We ran vdW-DF-cx on Cs2 N1 O6 P1 in #6 and found that its computed smallest direct gap is 3.046 eV.
When Al1 Ga1 N2 in #160 is calculated with GGA-PBE, the volume is 11.2 Å³ per atom.
When Al3 As1 Bi3 In1 in #8 (+1.2% (001) biaxial strain) is calculated with MACE-MPA-0 (machine-learned potential), the energy relative to the unstrained cell is 1.534 meV/atom and the mean in-plane stress, positive in tension is 0.641 GPa.
As measured, GeSe (Pnma) has a volume of 22.57 Å³/atom (diffraction). We ran MS2 on rock-salt GeSe in Fm-3m and found that its volume is 21.6 Å³ per atom.
As measured, unstrained NaBr (Fm-3m) has a volume of 26.65 Å³/atom (305 K, diffraction). When rock-salt NaBr in #225 (+0.75% (111) biaxial strain) is calculated with PBE+SOC, the volume is 27.7 Å³ per atom.
In experiments on unstrained Sb2SeTe2 (rhombohedral tetradymite-type, R-3m), the highest zone-centre phonon is 168 cm⁻¹ (300 K, polarised micro-Raman). We ran PBE+D3(BJ) on tetradymite-type Sb2SeTe2 in R-3m (-1.6% biaxial strain in the (0001) plane) (remark: without LO-TO splitting) and found that its highest zone-center phonon is 186 cm⁻¹.
When cubic K2TeCl6 is calculated with GW (G₀W₀@PBE), the computed smallest direct gap is 4.336 eV.
When an isolated sheet of Bi1 I1 Te1 (isotropic in-plane strain of +1.5%) is calculated with LDA (remark: without LO-TO splitting), the highest zone-center phonon is 158 cm⁻¹.
When B1 Cr1 in #63 is calculated with revPBE, the density of states within about 0.2 eV of the Fermi level is 0.662 states/eV per atom and the mean Fermi velocity is 3.412 10⁵ m/s.
We ran MACE-MPA-0+D3(BJ) (machine-learned potential) on LiGaO2 in P41212 and found that its formation energy is -2.21 eV per atom.
When Al1 Ga2 Mn1 in #225 is calculated with PET-OMat-S (machine-learned potential) (remark: not the ground state), the lowest optical phonon at the zone centre (negative if imaginary) is -38.28 cm⁻¹.
When Co1 Cu1 Pd1 in #164 is calculated with LDA (VWN), the density of states within about 0.2 eV of the Fermi level is 0.954 states/eV per atom, the spin polarisation near the Fermi level is -61.64 % and the largest spin moment on one atom is 1.702 μB.
We ran SCAN on O8 Ti3 V1 in #12 (remark: doubtful) and found that its density of states within about 0.4 eV of the Fermi level is 0.268 states/eV per atom and its spin polarisation near the Fermi level is 98.96 %.
Experiment gives Fe (Im-3m) a Poisson's ratio of 0.29 (polycrystal, 295 K), a longitudinal speed of sound of 5950 m/s, or 5.95 km/s (293 K) and a transverse speed of sound of 3230 m/s (from measured elastic properties). Experiment gives Fe (α, bcc) a Debye temperature of 464 K (calorimetric, low-temperature limit). We ran GGA-PBEsol on Fe in Fm-3m (remark: doubtful) and found that its elastic constant C44 is 266.1 GPa, its Poisson's ratio (Hill average) is 0.253, its longitudinal speed of sound in a polycrystal is 7.799 km/s, its transverse speed of sound in a polycrystal is 4.487 km/s and its elastic Debye temperature is 692.0 K.
When Ag1 Cl2 Li1 in #166 (ε = -3% along [0001], all other strain components zero) is calculated with PET-MAD-S 1.6 (machine-learned potential), the energy relative to the unstrained cell is 3.726 meV/atom and the uniaxial stress, positive in tension is -2.102 GPa.
We ran SevenNet-l3i5 (machine-learned potential) on Au1 H4 Li3 O4 in #8 and found that its volume is 9.5 Å³ per atom.
Experimentally, Mg1 O4 Zn3 (alloy, P63mc) has a band gap of 3.83 eV (film, optical absorption). When Mg1 O4 Zn3 in #121 is calculated with GW (G₀W₀@PBE), the computed smallest direct gap is 2.677 eV.
We ran PBE+D3 on Al1 As1 Ga1 Sb1 in #160 (ε = +1.5% along [0001], all other strain components zero) and found that its computed band gap is 0.32 eV.
We ran SevenNet-l3i5 (machine-learned potential) on Hf1 O8 Sn3 in #10 and found that its volume is 12.7 Å³ per atom.
When O5 Ti1 W1 in #31 is calculated with GGA-PBE, the computed band gap is 0.93 eV.
When SnGeO4 in Cmmm (+0.5% uniaxial strain along [100]) is calculated with HSE06@PBE, the computed band gap is 2.31 eV.
When F4 Mg1 Pb1 in #31 is calculated with LDA, the formation energy is -3.15 eV per atom.
In the lab, MnF2 (P42/mnm) shows a band gap of 9.0 eV (rutile) and an ordered moment of 4.98 μB (rutile, for Mn, extrapolated to 0 K). When rutile MnF2 in P42/mnm is calculated with r2SCANh, the computed smallest direct gap is 4.298 eV and the largest spin moment on one atom is 4.634 μB.
When Ge1 Pt4 Si3 in #36 (-0.5% (001) biaxial strain) is calculated with GGA-PBE, the density of states within about 0.4 eV of the Fermi level is 0.261 states/eV per atom, the energy relative to the unstrained cell is 0.626 meV/atom and the mean in-plane stress, positive in tension is -1.243 GPa.